Computed values

Compound & Space group & System & observed & Theory & Theoretical bandgap [eV] \\
\hline
indium gallium selenide In$_3$GaSe$_4$ & P3m1 & (10$\bar{1}$0) in-plane biaxial strain of +2% & - & HSE06@PBE & 0.9 \\
chalcopyrite AgGaS$_2$ & I$\bar{4}$2d & - & band gap = 2.7 eV (chalcopyrite, 298 K) & GGA-PBEsol & 0.9 \\
bismuth bromide Bi$_7$Br$_3$ & C2/m & - & - & PBE+D3(BJ) & 0.0 \\
SbPO5 & C2/c & - & - & optB88-vdW & 3.0 \\
In$_4$Se$_3$S & P3m1 & - & - & HSE06@PBE & 1.2 \\
HgGaSeTe & P$\bar{6}$m2 & with the lattice vectors of InGaSeTe & - & PBE+D3(BJ) & 0.0 \\
GeSi13 & Cm & - & - & GGA-PBEsol & 0.4 \\
3R-AgAlO$_2$ & - & - & band gap = 3.2 eV (3-layer polytype, powder, diffuse reflectance) & GGA-PBE & 1.4 \\